Calculated properties

| compound | symmetry | system | theory | remark | result | experiment |
|---|---|---|---|---|---|---|
| ordered Hf₀.₅Ti₀.₅H₂ | P4/mmm | - | PET-OMAD-S (machine-learned potential) | doubtful: it relaxed to a cell whose proportions differ from the given one's by over 8% | transverse sound velocity v_t of the polycrystalline aggregate 1.464 km/s; Debye temperature from elastic constants 250.5 K | - |
| zirconium monosulfide | P4/nmm | - | CHGNet 0.3.0 (machine-learned potential) | - | elastic stiffness constant C44 14.17 GPa; Poisson's ratio (Hill) 0.340; polycrystalline P-wave velocity 4.034 km/s; transverse sound velocity v_t of the polycrystalline aggregate 1.988 km/s; Debye temperature from elastic constants 251.0 K | - |
| YP | Fm-3m | - | DFT-LDA | - | cell volume per atom 21.4 Å³ per atom | volume 22.69 Å³/atom (diffraction) |
| KNa2CuO2 | I4mm | at 12 GPa | DFT (PBEsol) | - | cell volume per atom 13.6 Å³ per atom | - |
| Hf2Ni | I4/mcm | - | r2SCAN meta-GGA | - | cell volume per atom 17.7 Å³ per atom | volume 17.95 Å³/atom (diffraction) |
| calcite-type magnesium carbonate | - | - | HSE06@PBE | - | computed band gap E_g 7.17 eV | - |
| Heusler HfPd2Al | Fm-3m | at 8 GPa | DFT-LDA | - | cell volume per atom 15.0 Å³ per atom | - |
| ordered In₀.₅Ga₀.₅N | R3m | uniaxially strained by +1.5% along [0001] | MACE-MPA-0 (machine-learned potential) | - | energy relative to the unstrained structure 2.280 meV per atom; uniaxial normal stress (compression negative) 3.597 GPa | - |
| bromellite (beryllium oxide) | - | -1% (0001) biaxial strain | DFT (PBEsol) | - | transverse sound velocity v_t of the polycrystalline aggregate 7.165 km/s; Debye temperature from elastic constants 1248 K | unstrained BeO (P63mc): Debye temperature 1200 K (calorimetric, from low-temperature specific heat); unstrained BeO (wurtzite, P63mc): transverse speed of sound 7.411 km/s (298 K, Hill average from single-crystal constants, ultrasonic pulse) |
| titanium aluminide | I4₁/amd | - | DFT (PBEsol) | - | cell volume per atom 16.0 Å³ per atom | - |
| YScAlN₃ (yttrium scandium aluminum nitride) | P3m1 | - | PET-MAD-S 1.6 (machine-learned potential) | - | elastic stiffness constant C44 128.8 GPa; Poisson's ratio (Hill) 0.236; polycrystalline P-wave velocity 8.415 km/s; transverse sound velocity v_t of the polycrystalline aggregate 4.947 km/s; Debye temperature from elastic constants 726.1 K | - |
| LaPb3 | Pm-3m | at 2 GPa | DFT (PBEsol) | without LO-TO splitting | ω_max(Γ) 127 cm⁻¹ | - |
| delta-titanium hydride | - | +2% (001) biaxial strain | DFT (PBE) | - | c-axis resistivity scaling figure of merit (ρ_0λ) 13.97 10⁻¹⁶ Ω m²; energy relative to the unstrained structure -1.968 meV per atom; avg. in-plane stress (+ = tension) -0.513 GPa | - |
| α-magnesium | - | - | DFT-LDA | - | electronic density of states near the Fermi level (within about 0.2 eV) 0.419 states/eV per atom | - |
| B3 aluminum arsenide | - | +0.75% (110) biaxial strain | DFT (PBEsol) | without LO-TO splitting | ω_max(Γ) 351 cm⁻¹ | unstrained AlAs (zinc blende, F-43m): highest zone-centre phonon 363 cm⁻¹ (Raman) |
| orthorhombic silicon disulfide | Ibam | - | PBEsol on HSE06 bands with spin–orbit coupling | - | directionally averaged electron mobility at 300 K 68.81 cm2/V·s; electron mobility (strain-plane average, 300 K) 61.67 cm2/V·s; cross-plane electron mobility (normal to the strained plane, 300 K) 83.09 cm2/V·s; hole mobility at 300 K averaged over x, y and z 26.27 cm2/V·s; average hole drift mobility in the plane of strain at 300 K 21.73 cm2/V·s; μ_h,⊥ (⊥ to strained plane, T = 300 K) 35.34 cm2/V·s | - |
| GaBP₂ | P3m1 | - | DFT (PBEsol) | doubtful | mean clamped-ion dielectric constant 10.51; n_∞ (orientational average) 3.242 | - |
| zinc-blende gallium nitride | F4̄3m | - | DFT (PBEsol) | - | cell volume per atom 11.4 Å³ per atom | GaN (P63mc): volume 11.52 Å³/atom (diffraction) |
| beta-tellurium trioxide | - | - | r2SCAN meta-GGA | - | unit-cell edge length a 4.936 Å; unit-cell parameter c 13.06 Å; density 6.348 g/cm³; average nearest-neighbor distance ⟨d_NN⟩ 1.914 Å | a = 4.9, c = 13.02 Å (powder X-ray diffraction), density 5.07 g/cm³ |
| HfTaVC2 | R3m | - | DFT (PBEsol) | - | E_form -0.62 eV atom⁻¹ | - |
| delafossite CuLaO₂ | - | - | DFT (PBE) | doubtful | harmonic mean of the directional hole effective masses 1.819 m0 | - |
| LiC | Immm | at 4 GPa | DFT (PBEsol) | without LO-TO splitting | ω_max(Γ) 1904 cm⁻¹ | LiC (Immm) at ambient pressure: highest zone-centre phonon 1872 cm⁻¹ (powder, Raman at room temperature) |
| rock-salt LaTe | Fm-3m | - | rSCAN | - | computed band gap E_g 0.00 eV | band gap 0 eV (NaCl type, a metal, no gap) |
| AlB2-type titanium diboride | P6/mmm | -4.5% (0001) biaxial strain | WC | - | electronic density of states near the Fermi level (within about 0.2 eV) 0.113 states/eV per atom; energy relative to the unstrained structure 81.23 meV per atom; avg. in-plane stress (+ = tension) -36.88 GPa | - |